Computed values

With DFT-r2SCAN, we obtain for CsLiPtF6 (P312) a lowest optical phonon at the zone centre (negative if imaginary) of 45.90 cm⁻¹. Calculations on NiAuAl2 (R3m) with PET-OMat-S (machine-learned potential) yield a lowest optical phonon at the zone centre (negative if imaginary) of 73.91 cm⁻¹. Calculations on InGa2BP4 (R3m) (+1% biaxial strain in the (0001) plane, other dimensions held) with DFT-r2SCAN yield a lowest optical phonon at the zone centre (negative if imaginary) of 55.45 cm⁻¹. With PET-OMat-S (machine-learned potential), we obtain for Ge7C9 (P3m1) a lowest optical phonon at the zone centre (negative if imaginary) of 53.31 cm⁻¹. Calculations on NbCr2C2 (R-3m) with DFT-PBEsol yield a lowest optical phonon at the zone centre (negative if imaginary) of 147.8 cm⁻¹. Calculations on Ti5MoN6 (P-3m1) with GFN1-xTB (tight binding) yield a lowest optical phonon at the zone centre (negative if imaginary) of -154.0 cm⁻¹. With DFT-r2SCAN, we obtain for Cd4BeTe5 (R3m) a lowest optical phonon at the zone centre (negative if imaginary) of 21.79 cm⁻¹, a mean electronic relative permittivity of 7.389 and a long-wavelength refractive index (mean over directions) of 2.718. In experiments on BaSe3 (P-421m) at ambient pressure, the thermal conductivity is 1.07 W/(m K) (polycrystal, 295 K, total thermal conductivity of a semiconductor). Calculations on BaSe3 (P-42_1m) (at 0.5 GPa) with DFT-r2SCAN yield a lowest optical phonon at the zone centre (negative if imaginary) of 59.98 cm⁻¹, a mean lattice thermal conductivity at 300 K of 1.160 W/(m K), a lattice thermal conductivity across the c axis at 300 K of 1.183 W/(m K), a lattice thermal conductivity along the c axis at 300 K of 1.115 W/(m K) and a mean lattice thermal conductivity at 300 K with a single isotope of each element of 1.167 W/(m K).